First-principles data

| formula | symmetry | case | functional | remark | result | experimental value |
|---|---|---|---|---|---|---|
| tetragonal La₂Ag₂Ge₃O₁₀ | I4/mmm, #139 | - | MACE-MPA-0+D3(BJ) (machine-learned potential) | without LO-TO splitting | highest Γ-point phonon frequency 780 cm-1 | - |
| Hf2TiVO8 | Pm | +1.5% biaxial strain in the (010) plane | GGA-PBEsol | - | net spin moment 0.08 μ_B/atom | - |
| marcasite FeS₂ | Pnnm, #58 | - | PET-OMAD-S (machine-learned potential) | - | lowest optical-branch frequency at the BZ center (negative for an imaginary mode) 199.4 cm-1 | - |
| chalcopyrite CuInSe₂ | - | - | PET-MAD-S 1.6 (machine-learned potential) | - | mean atomic volume 24.6 Å3/atom | volume 24.26 Å³/atom (diffraction) |
| sphalerite (ZnS) | - | biaxially strained by +1.5% in the (001) plane | BLYP | - | mean atomic volume 21.6 Å3/atom | unstrained ZnS (F-43m): volume 19.09 Å³/atom (diffraction) |
| monoclinic MgSiO₃ | C2/m, #12 | - | r2SCAN+D3(BJ)-ATM | without LO-TO splitting | highest Γ-point phonon frequency 1055 cm-1 | MgSiO3 (R-3): highest zone-centre phonon 802 cm⁻¹ (powder, 293 K, Raman spectroscopy) |
| tetragonal NbSiC₂ | P-4m2, #115 | - | GGA-PBE | without LO-TO splitting | highest Γ-point phonon frequency 683 cm-1 | - |
| RhAuPb4 | I422 | +1.6% uniaxial strain along [110], other dimensions held | r²SCAN | - | electronic density of states near the Fermi level (within about 0.2 eV) 0.504 states/eV per atom | - |